At the TPSSh level, SrHfO3 (space group R-3) shows a calculated smallest direct gap of 5.743 eV. Experiment gives SrHfO3 (Pnma) a band gap of 6.1 eV (film, spectroscopic ellipsometry).
According to optB88-vdW, Pd2AgSn2 intermetallic (space group P-3m1, #164) has a formation energy of -0.21 eV/atom.
According to r2SCAN, Al5P2As2Sb (space group I-4m2) has a density of 3.372 g/cm³, a mean distance to the nearest neighbour of 2.447 Å, a lattice constant a of 4.030 Å and a mean distance from the Al site to its 4 nearest neighbours of 2.467 Å.
At the r2SCAN level, ZnAl2GeN4 (space group I-42m, #121) shows a lattice constant a of 4.462 Å, a lattice constant c of 8.729 Å, a density of 4.739 g/cm³ and a mean distance to the nearest neighbour of 1.893 Å.
At the r2SCAN level, geikielite (MgTiO3) (space group R-3) (-1.2% uniaxial strain along [1-100]) shows a lattice constant a of 5.014 Å, a lattice constant c of 13.91 Å, a density of 3.920 g/cm³, a mean distance to the nearest neighbour of 1.895 Å, a shortest distance from O to its first shell of neighbours of 1.857 Å and a longest distance from O to its first shell of neighbours of 2.158 Å. In experiments on unstrained MgTiO3 (R-3), the density is 3.85 g/cm³. In experiments on unstrained MgTiO3 (ilmenite-type rhombohedral, R-3), a = 5.055, c = 13.894 Å (powder XRD).
At the r2SCAN level, MgNiCu intermetallic (space group Imma, #74) shows a resistivity at 300 K of 7.7 μΩ cm.
At the DD-RSH-CAM level, Ba4O3F2 (space group C2/m) shows a calculated smallest direct gap of 6.402 eV.
According to r2SCAN, Sc2AuZnSi2 (space group P-6m2) has a density of states within about 0.2 eV of the Fermi level of 0.560 states/eV per atom, a shear modulus (Hill average) of 53.64 GPa, a Young's modulus (Hill average) of 136.9 GPa, an elastic constant C11 of 222.9 GPa, an elastic constant C12 of 94.38 GPa and an elastic constant C13 of 74.72 GPa.